| Compound | Space group | System | Theory | Result | experiment |
|---|---|---|---|---|---|
| alpha-anhydrous beryllium sulfate | - | - | DFT (PBE) | lattice parameter a 4.603 angstrom; cell parameter along the c axis 6.971 angstrom; ρ 2.362 g/cm^3; average nearest-neighbor distance 1.507 angstrom | a = 4.493, c = 6.894 Å (tetragonal), density = 2.54 g/cm³ (298 K, X-ray density, ambient temperature, crystallographic) |
| Ca2SnZrO6 | #225 | - | DFT (PBEsol) | lattice parameter a 8.114 angstrom; ρ 4.800 g/cm^3; average nearest-neighbor distance 2.190 angstrom; distance from zirconium to the closest atom in its first coordination shell 2.040 angstrom; maximum distance from Zr to its first-shell neighbors 2.040 angstrom | - |
| lanthanum orthotantalate (LaTaO4) | #119 | +0.5% [110] uniaxial strain | DFT (PBEsol) | lattice parameter a 4.024 angstrom; cell parameter along the c axis 11.88 angstrom; ρ 6.627 g/cm^3; average nearest-neighbor distance 2.035 angstrom; distance from oxygen to the closest atom in its first coordination shell 1.971 angstrom; maximum distance from O to its first-shell neighbors 2.025 angstrom | - |
| LaYAl2O6 | R32 | -2.4% biaxial strain in the (0001) plane | DFT (PBEsol) | lattice parameter a 5.182 angstrom; cell parameter along the c axis 13.02 angstrom; ρ 6.217 g/cm^3; average nearest-neighbor distance 1.956 angstrom; distance from lanthanum to the closest atom in its first coordination shell 2.372 angstrom; maximum distance from La to its first-shell neighbors 2.372 angstrom | - |
| GaAlAs2 | #156 | +3.6% isotropic strain within the (0001) plane | r2SCAN meta-GGA | lattice parameter a 4.144 angstrom; cell parameter along the c axis 13.01 angstrom; ρ 4.233 g/cm^3; average nearest-neighbor distance 2.473 angstrom; distance from arsenic to the closest atom in its first coordination shell 2.472 angstrom; maximum distance from As to its first-shell neighbors 2.519 angstrom | - |
| B2NP | C2/m | - | rev-vdW-DF2 | lattice parameter a 14.40 angstrom; b-axis lattice constant 2.832 angstrom; cell parameter along the c axis 5.047 angstrom; ρ 2.267 g/cm^3; average nearest-neighbor distance 1.562 angstrom; conventional unit cell angle β 108.5 deg | - |
| Ni2Cu3 | #12 | +0.75% isotropic strain within the (100) plane | DFT (PBEsol) | lattice parameter a 8.263 angstrom; b-axis lattice constant 2.503 angstrom; cell parameter along the c axis 6.140 angstrom; ρ 9.318 g/cm^3; average nearest-neighbor distance 2.464 angstrom; distance from nickel to the closest atom in its first coordination shell 2.448 angstrom | - |
| BST 50/50 (BaSrTi2O6) | #123 | - | DFT (PBE) | lattice parameter a 5.640 angstrom; cell parameter along the c axis 3.983 angstrom; ρ 5.461 g/cm^3; average nearest-neighbor distance 2.156 angstrom; distance from titanium to the closest atom in its first coordination shell 1.991 angstrom; maximum distance from Ti to its first-shell neighbors 1.994 angstrom | - |
| In4Ga2Sb3As3 | #115 | - | DFT (PBE) | lattice parameter a 4.433 angstrom; cell parameter along the c axis 18.88 angstrom; ρ 5.322 g/cm^3; average nearest-neighbor distance 2.670 angstrom; distance from antimony to the closest atom in its first coordination shell 2.691 angstrom; maximum distance from Sb to its first-shell neighbors 2.828 angstrom | - |
| Ga2AlPAs2 | #44 | +1.2% [001] uniaxial strain | DFT (PBE) | lattice parameter a 3.991 angstrom; b-axis lattice constant 11.97 angstrom; cell parameter along the c axis 5.726 angstrom; ρ 4.216 g/cm^3; average nearest-neighbor distance 2.427 angstrom; distance from phosphorus to the closest atom in its first coordination shell 2.398 angstrom | - |
| Sc3TaO7 | #20 | +2% isotropic strain within the (001) plane | DFT (PBE) | lattice parameter a 7.451 angstrom; b-axis lattice constant 10.30 angstrom; cell parameter along the c axis 7.052 angstrom; ρ 5.248 g/cm^3; average nearest-neighbor distance 2.035 angstrom; distance from tantalum to the closest atom in its first coordination shell 1.913 angstrom | - |
| BiSeBr | Pnma | - | PBE+D3(BJ) | lattice parameter a 8.215 angstrom; b-axis lattice constant 4.108 angstrom; cell parameter along the c axis 10.38 angstrom; ρ 6.973 g/cm^3; average nearest-neighbor distance 2.863 angstrom | a = 8.214, b = 4.108, c = 10.477 Å (powder XRD, on the paper's own axes), density = 6.94 g/cm³ (298 K, X-ray) |
| Cu3Al | P4/mmm | - | DFT (PBEsol) | lattice parameter a 3.630 angstrom; cell parameter along the c axis 3.650 angstrom; ρ 7.514 g/cm^3; average nearest-neighbor distance 2.567 angstrom | - |
| Cs2ZrBr3I3 | #160 | +2% isotropic strain within the (0001) plane | r2SCAN meta-GGA | lattice parameter a 8.327 angstrom; cell parameter along the c axis 19.45 angstrom; ρ 4.170 g/cm^3; average nearest-neighbor distance 3.024 angstrom; distance from iodine to the closest atom in its first coordination shell 2.898 angstrom; maximum distance from I to its first-shell neighbors 2.898 angstrom | - |
| Ti2AgCu | #99 | +0.75% isotropic strain within the (001) plane | DFT (PBE) | lattice parameter a 3.219 angstrom; cell parameter along the c axis 6.142 angstrom; ρ 6.969 g/cm^3; average nearest-neighbor distance 2.709 angstrom; distance from titanium to the closest atom in its first coordination shell 2.654 angstrom; maximum distance from Ti to its first-shell neighbors 3.272 angstrom | - |
| La3FeAl2O9 | #123 | - | DFT (PBEsol) | lattice parameter a 3.775 angstrom; cell parameter along the c axis 11.39 angstrom; ρ 6.861 g/cm^3; average nearest-neighbor distance 2.041 angstrom | - |